Computed values

Task: estimate the rev-vdW-DF2 result for rhombohedral SnBiSbTe4 in R3m.
Answer: volume per atom 33.4 Å³ per atom

Task: estimate the LDA result for an Al dopant on a Ge site in rhombohedral ordered Ge0.125Si0.875 in R3m (on 1 of 4 sublattice sites) (remark: doubtful: it includes the strain energy of another functional's geometry).
Answer: ΔE_sub 0.89 eV

Q: What does PBEsol give for the (100) surface of YSc2InN4 in I-4m2 (4.6 Å film)?
A: The avg. NN distance r_NN is 2.166 angstrom, the film thickness t from the outermost nuclear positions is 2.683 angstrom and the shortest interatomic distance d_min is 2.085 angstrom.

Q: What does revTPSS give for monoclinic PbWO4 in C2/c?
A: The calculated widest band gap in the vicinity of the Fermi level is 3.137 eV and the calculated E_LUMO − E_HOMO is 3.137 eV.
Experimentally, PbWO4 (I41/a) has a band gap of 4.7 eV (thermoluminescence and photocurrent).

Q: What does PET-MAD-S 1.6+D3(BJ) (machine-learned potential) give for a sheet of Mo4Se5S3 in Cm (1 layer)?
A: The cleavage energy is 0.43 J m⁻².

Task: estimate the PBE+D3(BJ) result for the (100) surface of orthorhombic CuAlH4 in Cmmm (thickness t = 8.8 Å).
Answer: calculated VBM–CBM gap 0.00 eV

Q: What does PBE give for a 2D slab of SrHfSe6 (remark: doubtful)?
A: The vacuum work function is 6.05 eV.

Task: estimate the r2SCAN+D3(BJ) result for a neutral Mo vacancy (next to 3 S and 3 Te) in trigonal ordered W0.5Mo0.5S1.75Te0.25 in P3m1 (simulation box of 36 atoms).
Answer: mean outward relaxation of the nearest neighbours around the defect -0.010 angstrom and maximum atomic displacement in the host lattice 0.209 angstrom

Task: estimate the MACE-MPA-0+D3(BJ) (machine-learned potential) result for trigonal ordered Ga0.5Al0.5N in P3m1.
Answer: volume per atom 10.9 Å³ per atom

Task: estimate the HSEsol result for rhombohedral ordered Ge0.5Si0.5CrTe3 in R3.
Answer: calculated VBM–CBM gap 0.49 eV

Q: What does AM05 give for the (10-10) surface of wurtzite AlP in P63mc (thickness t = 10.0 Å)?
A: The conduction band minimum below the vacuum level is 3.80 eV.

Task: estimate the PW91 result for the (100) surface of orthorhombic ordered Ga0.4Al0.6P0.6As0.4 in Imm2 (thickness t = 4.0 Å) (remark: doubtful: it includes the strain energy of another functional's geometry).
Answer: γ_surf 0.60 J m⁻²

Task: estimate the PBE result for the (11-20) surface of trigonal TiSiC2 in P3m1 (thickness t = 9.7 Å) (remark: doubtful: it includes the strain energy of another functional's geometry).
Answer: γ_surf 1.84 J m⁻²

Task: estimate the PBE result for beta-Si3N4 in P63/m.
Answer: volume per atom 10.6 Å³ per atom
When it is measured, the volume is 10.39 Å³/atom (150 K, diffraction).

Q: What does PBEsol give for tetragonal TiNiSi2 in P4/mmm?
A: The DOS within ~0.4 eV of E_F is 0.506 states/eV per atom.

Q: What does rev-vdW-DF2 give for In4S4TeSe in P1?
A: The ΔH_mix relative to In2S2Se (C2) and In2S2Te (C2) is 1.629 meV per atom.

Task: estimate the PBE result for β-tin-type InSb in I-4m2.
Answer: a 5.916 angstrom, c 3.234 angstrom, theoretical density 6.941 g/cc, avg. NN distance r_NN 3.067 angstrom and Sb–neighbour distance averaged over the 6 closest atoms 3.123 angstrom
Experiment gives InSb (zincblende, F-43m) a density of 5780 kg/m³, or 5.78 g/cm³ (298 K).

Task: estimate the SevenNet-0 (machine-learned potential) result for a neutral W-on-Mo antisite in rhombohedral ordered W0.5Mo0.5B2 in R3m (24-atom supercell, elemental reference states).
Answer: energy of formation 0.12 eV

Q: What does r²SCAN give for the (001) surface of orthorhombic NbPSe in Immm (thickness t = 12.4 Å)?
A: The vacuum work function is 5.14 eV.

Task: estimate the PBEsol result for the (100) surface of orthorhombic ZnGeN2 in Pna21 (10.9 Å film).
Answer: conduction band minimum below the vacuum level 4.42 eV

Q: What does LDA give for a 2D slab of 1T-SnSe2 (2L)?
A: The ionization potential is 6.08 eV.

Task: estimate the MACE-MPA-0 (machine-learned potential) result for rhombohedral Cu2Ti3TeP6O24 in R3.
Answer: volume per atom 13.4 Å³ per atom

Q: What does r²SCAN give for trigonal ordered W0.5Mo0.5N in P-3m1?
A: The DOS within ~0.2 eV of E_F is 0.427 states/eV per atom and the mean Fermi velocity ⟨v_F⟩ is 7.578 10⁵ m/s.

Q: What does LDA give for spinel CuCo2S4?
A: The DOS within ~0.4 eV of E_F is 0.518 states/eV per atom.

Q: What does PBEsol give for a Mg dopant on a Zn site (next to 5 Pt and 1 Zn) in monoclinic Pt3Zn3Ge2 in Pm (doped with 8.33% magnesium)?
A: The DOS within ~0.4 eV of E_F is 0.320 states/eV per atom.

Task: estimate the optB86b-vdW result for a Se dopant on a Te site in zinc-blende CdTe (on 1 of 16 sublattice sites).
Answer: calculated widest band gap in the vicinity of the Fermi level 0.479 eV and calculated E_LUMO − E_HOMO 0.479 eV
Experimentally, undoped CdTe (F-43m) has a band gap of 1.5 eV (bulk).

Task: estimate the PBEsol result for an As dopant on a Se site (site 2 of 5) in triclinic Zn6SSe5 in P1 (on 1 of 10 sublattice sites).
Answer: calculated widest band gap in the vicinity of the Fermi level 0.996 eV and calculated E_LUMO − E_HOMO 0.000 eV

Task: estimate the LDA result for the (100) surface of tetragonal CsHF2 (thickness t = 6.1 Å).
Answer: ionization potential 7.70 eV

Task: estimate the PBEsol result for cubic RbAlO2 in Fd-3m.
Answer: volume per atom 16.3 Å³ per atom
Experimentally, it has a volume of 15.47 Å³/atom (diffraction).

Task: estimate the LDA result for monoclinic HfZr2VSe8 in C2/m.
Answer: magnetization M 0.10 Bohr magnetons per atom

Task: estimate the PBEsol result for a neutral Al-on-Sc antisite (next to 4 Al and 8 Pd) in tetragonal Sc2Pd3Al3 in P-4m2 (simulation box of 32 atoms).
Answer: mean outward relaxation of the nearest neighbours around the defect -0.061 angstrom and maximum atomic displacement in the host lattice 0.090 angstrom

Task: estimate the PBE result for Lu substituting for Y in MgY2Ge2 in P4/mbm (1 in 12).
Answer: DOS within ~0.4 eV of E_F 0.318 states/eV per atom